DFT results

MoN$_{2}$Zr (P$\bar{6}$m2, hexagonal) by LAK -> N(E) within ~0.4 eV of E$_{F}$ 0.218 states/eV per atom
tetragonal zirconia by HSE06@PBE -> computed minimum vertical band gap 6.187 eV; vs expt.: ZrO2 (tetragonal, P42/nmc): smallest direct gap = 5.87 eV (film, nanostructure, 5 nm layers in Al2O3 nanolaminate, Al2O3 absorption subtracted, optical transmission and reflection)
delafossite copper indium oxide, (10$\bar{1}$0) surface, 5.8 Å thick layer by r2SCAN+D3(BJ) -> vacuum work function 5.72 eV
zinc-blende CdSe (F-43m), (110) surface, 8.6 Å film by PBE+D3(BJ) (remark: doubtful: it includes the strain energy of another functional's geometry) -> surface energy γ 0.45 J m⁻²
Al$_{2}$GaInO$_{6}$ (Cm, monoclinic) by SevenNet-0 (machine-learned potential) -> cell volume per atom 11.3 Å^3/atom
monoclinic zinc tungstate, neutral O vacancy defect (VO) (2-fold site), supercell size: 24 atoms by PBEsol -> maximum atom-resolved spin moment 0.398 μB
HfO$_{4}$Sn (Pmma, orthorhombic) by r2SCAN -> electron effective mass m* 0.76 m0
Co3NiSi8 (I4/mmm) by r2SCAN -> N(E) within ~0.4 eV of E$_{F}$ 0.238 states/eV per atom
lanthanum cuprate (Fmmm, orthorhombic) by PBEsol -> lattice parameter a 5.602 Å, cell length b 5.607 Å, c 12.51 Å, ρ 6.853 g/cm³, ⟨d$_{NN}$⟩ 2.195 Å, mean interatomic distance between copper and its 4 nearest neighbouring atoms 1.982 Å; vs expt.: a = 5.365, b = 5.409, c = 13.17 Å (diffraction, on the paper's own axes); La2CuO4 (Cmce): density = 7.03 g/cm³ (single crystal, annealed in N2)
AlAsInSb (Pm, monoclinic) by PBE -> Hill shear modulus 25.84 GPa, isotropic Young's modulus in the Voigt–Reuss–Hill (VRH) scheme 65.78 GPa, Voigt-Reuss-Hill Poisson ratio ν$_{VRH}$ 0.273, H$_{V}$ (empirical estimate) 3.902 GPa, polycrystalline longitudinal sound velocity 4.182 km/s, isotropic aggregate V$_{S}$ 2.338 km/s
Rh, (001) film, about 12 Å thick, with Co for the outermost Rh by PBE -> vacuum work function 4.39 eV
ordered Sn$_{0.5}$Ge$_{0.5}$O$_{2}$ (Pmn2$_{1}$, orthorhombic), (010) surface, 9.3 Å thick layer by PBE -> conduction band minimum below the vacuum level 6.59 eV
Ge$_{2}$LuNi$_{2}$ (I4/mmm, tetragonal), (100) surface, 4.0 Å thick layer by PBE -> N(E) within ~0.2 eV of E$_{F}$ 0.620 states/eV per atom
Ga$_{4}$InN$_{8}$Sc$_{2}$Y (I$\bar{4}$m2, tetragonal) by MACE-MPA-0 (machine-learned potential) -> Hill shear modulus 36.54 GPa, isotropic Young's modulus in the Voigt–Reuss–Hill (VRH) scheme 98.78 GPa, maximum zone-centre vibrational frequency of the computational cell 617.5 1/cm, mixing enthalpy with respect to P$\bar{4}$2m InGa$_{2}$ScN$_{4}$ and P$\bar{4}$2m YGa$_{2}$ScN$_{4}$ 2.689 meV atom⁻¹
C$_{3}$Hf$_{2}$Ti (I4/mmm, tetragonal), (110) surface, 9.0 Å thick layer by PBEsol -> vacuum work function 4.15 eV
vacancy-ordered double perovskite cesium tellurium chloride by PBEsol -> computed minimum vertical band gap 2.861 eV
ZrTiSe3Te (Pm), sheet, 3 layers by PBE+D3(BJ) -> energy of cleavage 0.53 J m⁻²
TiNbSi4 (Amm2) by r2SCAN -> ΔH$_{f}$ -0.47 eV/atom
BiCr$_{2}$O$_{6}$Sb (R3, rhombohedral) by PBE -> magnetic moment 0.60 μ_B/atom
CLi$_{2}$Sr$_{2}$Te (Pmn2$_{1}$, orthorhombic) by HSE06@PBE -> computed E$_{gap}$ 1.18 eV
MoSTe (P6$_{3}$mc, hexagonal) by HSE06 -> computed minimum vertical band gap 1.846 eV
ThCr2Si2-type As$_{2}$BaPd$_{2}$, neutral As vacancy defect (VAs), supercell size: 25 atoms by PBE (remark: doubtful: the average over energy may be far from the value at the Fermi level itself, and can even change the other way) -> N(E) within ~0.4 eV of E$_{F}$ 0.481 states/eV per atom
AlAs$_{3}$Ga$_{2}$ (Imm2, orthorhombic), (010) surface, 18.1 Å thick layer by PBE+D3 (remark: doubtful: it includes the strain energy of another functional's geometry) -> surface energy γ 0.76 J m⁻²
Ga2SeS (P3m1), sheet, 4 layers by r2SCAN+D3(BJ) -> hole effective mass m$_{h}$* harmonically averaged over directions 3.639 m0